## L21 GdPd₂In
r2SCAN results
DOS near EF (about ±0.4 eV): 0.537 states/eV per atom
spin polarization near the Fermi level: 2.29 %
largest single-site spin moment (m_max): 7.113 Bohr magnetons

## PdAu2 in R-3m, (11-20) surface, 4.3 Å film
PBEsol results
vacuum work function: 5.2 eV

## InSnBr₃ in R3c, Pb incorporated on the In sublattice, on 1 of 6 sublattice sites
PBEsol results
ΔE_sub: 0.9 eV

## Ag₃TeSe₃F in R3m
r2SCAN results
direction-averaged hole mass mh (harmonic mean): 0.579 m₀
50th-percentile optical transition energy: 3.835 eV

## RhSn₂, slab model of the (101) surface, ~11 Å thick, outermost Sn replaced by Ge
HSE06 results
vacuum work function: 4.5 eV

## Ru₂NiCuAl₄ in Cm
r2SCAN+rVV10 results
DOS near EF (about ±0.4 eV): 0.324 states/eV per atom

## CoCl3 in R-3, sheet, 1 layer
HSE06 results
remark: doubtful: it includes the strain energy of another functional's geometry
ΔHf: -0.8 eV atom⁻¹

## PdCu₄Ni₂ in P1̄
PBEsol results
DOS near EF (about ±0.4 eV): 0.937 states/eV per atom

## Co₄Ga₃Sn in R3̄m, Si incorporated on the Sn sublattice, on 1 of 4 sublattice sites
r2SCAN results
remark: doubtful
cell parameter a: 4.101 angstrom
cell parameter along the c axis: 20.18 angstrom
doped-site bond distance d_avg, averaged over the 8 nearest neighbours: 2.404 angstrom
relative variation of the volume per atom: -2.348 %

## BiInS₃ in Pnma
PET-MAD-S 1.6 (machine-learned potential) results
GH: 18.30 GPa
Hill-averaged Young's modulus: 46.65 GPa
Poisson's ratio (Voigt–Reuss–Hill average): 0.275
longitudinal sound speed in the polycrystalline material: 3.221 km/s
isotropic aggregate VS: 1.795 km/s
ΘD (elastic): 204.7 K

## LaPt2Ge in Cmcm, (100) surface, 10.2 Å film
r2SCAN results
DOS near EF (about ±0.2 eV): 0.523 states/eV per atom

## Pb2SnSTe2 in P-3m1, (11-20) surface, 4.4 Å film
HSE06 results
VBM depth below vacuum: 4.9 eV

## Mg2Cd4HgSe7 in R3m, neutral Hg-on-Mg antisite (site 2 of 2), 42-atom cell, from the pure elements
LDA results
remark: doubtful: it includes the strain energy of another functional's geometry
energy of formation: 2.1 eV

## Rb₂MgCl₂Br₂ in I4/mmm, (100) facet, film thickness 7.5 Å
r2SCAN results
surface energy σ: 0.2 J m-2

## ordered MoSi₀.₅Ge₁.₅ in Cm, (010) facet, film thickness 6.5 Å
PBEsol results
theoretical electronic band gap: 0.0 eV

## Fe₂AlSi in Pm3̄m, neutral Al vacancy defect (8-fold site), simulation box of 32 atoms
r2SCAN results
average nearest-neighbor outward relaxation at the defect site: -0.111 angstrom
greatest distance moved by any host atom: 0.111 angstrom

## In₅Ga₃TeSe₇ in P3m1, neutral Te antisite on the Ga site (site 2 of 3), 48-atom supercell, elemental reference states
rVV10 results
energy of formation: 2.1 eV

## Mg₂Au₄AgZn in P4/mmm, In incorporated on the Mg sublattice (14-fold site), on 1 of 8 sublattice sites
r2SCAN results
DOS near EF (about ±0.4 eV): 0.253 states/eV per atom

## La₃Y₂Se₆ in C2/m, S incorporated on the Se sublattice (next to 3 Y), on 1 of 18 sublattice sites
r2SCAN+D3(BJ) results
cell parameter a: 7.253 angstrom
cell length b: 4.188 angstrom
cell parameter along the c axis: 20.48 angstrom
doped-site bond distance d_avg, averaged over the 3 nearest neighbours: 2.639 angstrom
relative variation of the volume per atom: -0.460 %

## V₂Se₃ in P1̄, (010) facet, film thickness 13.2 Å
HSE06 results
remark: not the ground state
theoretical electronic band gap: 0.4 eV

## zirconium monotelluride in P4/nmm
sX-LDA results
theoretical electronic band gap: 0.0 eV

## ε-indium(II) selenide, C incorporated on the Se sublattice (site 1 of 2), on 1 of 16 sublattice sites
HSE06 results
remark: doubtful
theoretical largest spacing between adjacent energy levels near the Fermi level: 0.623 eV
experiment: undoped InSe (P-6m2): band gap = 1.31 eV (4 K, near-band-edge photoluminescence peak)

## Ag₇Al in P4/mmm
LDA results
remark: doubtful
DOS near EF (about ±0.4 eV): 0.301 states/eV per atom

## K₃TaSe₂Po₂ in Fmm2, Hf incorporated on the Ta sublattice, on 1 of 4 sublattice sites
r2SCAN results
theoretical largest spacing between adjacent energy levels near the Fermi level: 1.663 eV
theoretical highest occupied to lowest unoccupied eigenvalue gap: 0.000 eV

## Gd3SnO in C222, In substituting for Sn, 1 in 6
PBEsol results
cell parameter a: 6.748 angstrom
cell length b: 6.747 angstrom
cell parameter along the c axis: 4.746 angstrom
doped-site bond distance d_avg, averaged over the 12 nearest neighbours: 3.376 angstrom
relative variation of the volume per atom: 0.127 %

## SrPb₂Te₃ in P3̄m1, (112̄0) facet, film thickness 9.2 Å
r2SCAN+rVV10 results
VBM depth below vacuum: 4.8 eV

## IrCuAl₆ in P4/mmm, neutral Ir vacancy defect, simulation box of 32 atoms
HISS results
DOS near EF (about ±0.4 eV): 0.283 states/eV per atom

## CsCu₃S₂ in P3̄m1, neutral S vacancy defect, 36-atom supercell, elemental reference states
HSE06 results
remark: doubtful: it includes the strain energy of another functional's geometry
energy of formation: 3.2 eV

## CdSnZn₂O₄ in Pm
r2SCAN+D3(BJ) results
remark: doubtful: a label or description may not fit the structure that was computed
theoretical largest spacing between adjacent energy levels near the Fermi level: 0.870 eV
theoretical highest occupied to lowest unoccupied eigenvalue gap: 0.870 eV

## eta-Ti₄Cu₂O, Ge incorporated on the Cu sublattice, on 1 of 8 sublattice sites
r2SCAN results
DOS near EF (about ±0.4 eV): 0.683 states/eV per atom
spin polarization near the Fermi level: -15.90 %
net spin magnetic moment per cell: 5.646 Bohr magnetons
largest single-site spin moment (m_max): 0.480 Bohr magnetons

## Ti₂Co₃Pt₃ in R3̄m
r2SCAN results
remark: doubtful
ΔHf: -0.6 eV atom⁻¹

## W₃GaAl₃Ge₂ in C2, (001) facet, film thickness 20.0 Å
HSE06 results
DOS near EF (about ±0.2 eV): 0.283 states/eV per atom